Calculated properties

CaCs2Cl2I2 [I4/mmm] (under uniaxial strain of -1.5% in the [100] direction) was studied in PBEsol, where its computed smallest direct gap equals 4.343 eV. Within HSE06, PbPdF6 [R-3] (ε_biax = +1% in the (0001) plane) (remark: doubtful: it relaxed to a cell whose proportions differ from the given one's by over 8%) is found to have a computed smallest direct gap of 3.631 eV, a strain energy of 0.072 meV per atom and an average of the two in-plane principal stresses (tension taken as positive) of 0.074 GPa. RuO4 [I-42m] (pressure: 6 GPa) was studied in optB88-vdW, where its computed smallest direct gap equals 1.808 eV. Within vdW-DF, full-Heusler AlFe2Nb (ε_biax = -2% in the (110) plane) (remark: doubtful: the gap is so narrow that the bands may be crossed or inverted) is found to have a computed smallest direct gap of 0.034 eV. In experiments on Al2GaN3 (alloy, P63mc), the band gap is 4.87 eV (film, optical transmittance and reflectance). Al2GaN3 [Immm] (ε_biax = -1.5% in the (010) plane) was studied in evGW0@r²SCAN, where its computed smallest direct gap equals 5.067 eV. Al3In3P4As2 [P3m1] was studied in r²SCAN-L, where its computed smallest direct gap equals 1.134 eV. Within evGW0@PBEsol, Ge2Bi2S5 [P-3m1] is found to have a computed smallest direct gap of 0.871 eV. In experiments on unstrained MgGeO3 (Pbca), the optical gap is 5.68 eV (polycrystal, 295 K, diffuse reflectance). Within HSE06, post-perovskite MgGeO3 [Cmcm] ((100) in-plane biaxial strain of +1%, no out-of-plane cell relaxation) is found to have a computed smallest direct gap of 4.580 eV. Within PBE0, CdPSeS2 [C2/m] is found to have a computed smallest direct gap of 3.749 eV. ordered InP0.5As0.5 [P3m1] was studied in SCAN, where its computed smallest direct gap equals 0.441 eV. ordered Sn0.5Ge0.5Te [Cm] was studied in TPSSh, where its computed smallest direct gap equals 0.572 eV. Within HSEsol+SOC, InGaBi2S2 [Cm] (remark: doubtful: the differences between the cells may be largely numerical noise or rounding) is found to have a computed smallest direct gap of 0.427 eV. Measurements on ZnTe (P63mc) find a band gap of 2.3 eV (nanostructure, micro-photoluminescence of single nanowires at room temperature). Within TASK, wurtzite ZnTe [P63mc] (+1.5% uniaxial strain along [11-20]) is found to have a computed smallest direct gap of 2.576 eV. Al2GaInSb2As2 [Cm] (under uniaxial strain of +3.6% in the [010] direction) was studied in mTASK, where its computed smallest direct gap equals 1.075 eV. Bi2Be2LiNa [P-3m1] was studied in HLE17, where its computed smallest direct gap equals 0.650 eV. CdCaAsH [P6_3mc] (constrained to the CaCdPH lattice) was studied in HSE06, where its computed smallest direct gap equals 2.318 eV.